PET-OMAD-S (machine-learned potential) gives Hg2PBr [#156] (remark: without LO-TO splitting) a top optical phonon of 177 cm-1.
DFT-PBEsol predicts that MgGeZnO3 [#156] (in the MgCdZnO3 lattice) (remark: without LO-TO splitting) has a top optical phonon of 601 cm-1.
SevenNet-0+D3(BJ) (machine-learned potential) predicts that AlGa3In2Sb6 [#156] (remark: without LO-TO splitting) has a top optical phonon of 288 cm-1.
r2SCAN+D3(BJ) gives β-InSe [P63/mmc] (remark: without LO-TO splitting) a top optical phonon of 229 cm-1. Experimentally, it has a highest zone-centre phonon of 227 cm⁻¹ (micro-Raman at room temperature).